DFT results

formula & symmetry & case & method & remark & conduction band minimum below the vacuum level [eV] & experiment \\
\hline
Si2N2O & Cmc21 & (110) surface, 9.4 Å film & r2SCAN meta-GGA & - & 2.74 & - \\
ordered Hf0.5Ti0.5S2 & P2/m & ultrathin sheet, thickness 1 layer & r2SCAN meta-GGA & - & 5.68 & - \\
ZnO & P4_2/mnm & (110) surface, thickness t = 9.8 Å & HSE06@PBE & - & 4.50 & ZnO (P63mc): electron affinity = 4.35 eV (approximate) \\
ordered Mg0.25Zn0.75O & Cm & (010) surface, thickness t = 4.9 Å & DFT-LDA & - & 4.32 & - \\
TiS3 & P2_1/m & ultrathin sheet, thickness 1 layer & HSE06 hybrid DFT & - & 4.70 & - \\
ordered Sb2Se0.5Te2.5 & P2/m & ultrathin sheet, thickness 1 layer & PBE+D3(BJ) & - & 4.25 & - \\
Th2S3-type Ti2O3 & - & (100) surface, thickness t = 3.9 Å & LDA+U & - & 4.09 & - \\
Janus SnSSe & P3m1 & sheet, 4 layers & HSE06 hybrid DFT & doubtful: the run may have ended in a false, metastable or unconverged electronic or spin state & 5.56 & - \\
As & Cmce & ultrathin sheet, thickness 1 layer & r²SCAN+D3(BJ) & - & 3.84 & - \\
zinc-blende SnC & - & (110) surface, H-passivated thin film, t = 7.1 Å & r2SCAN meta-GGA & - & 2.30 & - \\
In2AlSb3 & P3m1 & (11-20) surface, thickness t = 6.8 Å & r2SCAN meta-GGA & - & 4.51 & - \\
WSeTe & P6_3mc & ultrathin sheet, thickness 1 layer & DFT-LDA & doubtful & 3.41 & - \\
ferroelectric LiNbO3 & - & (11-20) surface, thickness t = 10.3 Å & DFT (PBEsol) & - & 3.85 & LiNbO3 (R3c): electron affinity = 1.5 eV \\
InAlGaSe2S & - & ultrathin sheet & DFT (PBEsol) & doubtful & 3.82 & - \\
AgInS2 & Pna2_1 & (010) surface, thickness t = 4.1 Å & r2SCAN meta-GGA & - & 3.84 & - \\
HfO2 & P4_2/nmc & (100) surface, thickness t = 5.4 Å & DFT (PBEsol) & - & 2.22 & HfO2 (phase not stated): electron affinity = 2.7 eV \\
orthorhombic GeSe & - & ultrathin sheet, number of layers: 2 & RPBE & - & 3.57 & GeSe (Pnma): electron affinity = 4.27 eV (ionisation energy less the band gap) \\
ZrSe3 & P2_1/m & ultrathin sheet, thickness 1 layer & PBE+D3(BJ) & - & 4.93 & - \\
Hf2SnS6 & C2/m & ultrathin sheet, number of layers: 2 & rev-vdW-DF2 & - & 5.77 & - \\
corundum-type In2S3 & - & (0001) surface, thickness t = 5.9 Å & DFT (PBE) & - & 4.48 & - \\
BP & P63/mmc & sheet, 3 layers & r2SCAN meta-GGA & - & 5.00 & - \\
NiNbO4 & P2/c & (010) surface, thickness t = 10.9 Å & r2SCAN meta-GGA & - & 7.91 & - \\
δ-GaSe & - & ultrathin sheet, number of layers: 2 & HSE06@PBE & - & 3.49 & GaSe (phase not stated): electron affinity = 3.35 eV \\
ordered PbS0.8Te0.2 & I4/m & (110) surface, thickness t = 6.7 Å & DFT (PBEsol) & - & 3.47 & - \\